First-principles data

PBE predicts that Lu [P6_3/mmc, #194] (+1% uniaxial deformation along [0001]) has a computed E_gap of 0.00 eV. Measurements on unstrained Lu (P63/mmc) find a band gap of 0 eV (a metal, no gap).
HSE06@PBE gives BN [Fmm2] (+3% biaxial strain in the (010) plane, other dimensions held) a computed E_gap of 4.43 eV. In experiments on unstrained BN (hexagonal layered, P63/mmc), the band gap is 6.08 eV (two-photon excitation spectroscopy).
HSE06 gives Na3As-type Li3P (biaxially strained by +1.5% in the (11-20) plane) a computed E_gap of 1.30 eV.
GW (G0W0@PBEsol) gives rock-salt MgSe (+1.5% uniaxial deformation along [110]) a computed E_gap of 2.71 eV. Experiment gives unstrained MgSe (zincblende, F-43m) a band gap of 4.0 eV.